DFT results

- Bi4As2Se3 (P-3m1), under uniaxial strain of -3% in the [1-100] direction: r2SCAN+D3(BJ) V/N 27.6 Å3/atom
- Ti2N2O (I4/mmm): SevenNet-l3i5 (machine-learned potential) V/N 14.4 Å3/atom
- TiN: LDA V/N 9.1 Å3/atom [measured: volume 9.51 Å³/atom (diffraction)]
- ZnIn2SnN4 (I-4): MACE-MPA-0 (machine-learned potential) V/N 15.0 Å3/atom
- Lu2Sn (P63/mmc): r2SCAN+SOC V/N 25.3 Å3/atom
- Mg4ZnS5 (R3m): vdW-DF2 V/N 23.1 Å3/atom
- Nb3AsN (Pm-3m): LDA V/N 14.4 Å3/atom
- Cd3HgS2Te2 (P3m1): PET-OMat-S (machine-learned potential) V/N 31.2 Å3/atom
- LuTaO4 (P2/c), under uniaxial strain of +2.4% in the [010] direction: HSE06 V/N 12.6 Å3/atom [measured: unstrained LuTaO4 (P2/c): volume 11.92 Å³/atom (diffraction)]
- BeCu2Br4 (I-42m): LDA V/N 21.9 Å3/atom
- Ga5In3N8 (P3m1): r2SCAN V/N 12.9 Å3/atom
- AgCu2Al (I-4m2): PET-OMat-S (machine-learned potential) V/N 14.0 Å3/atom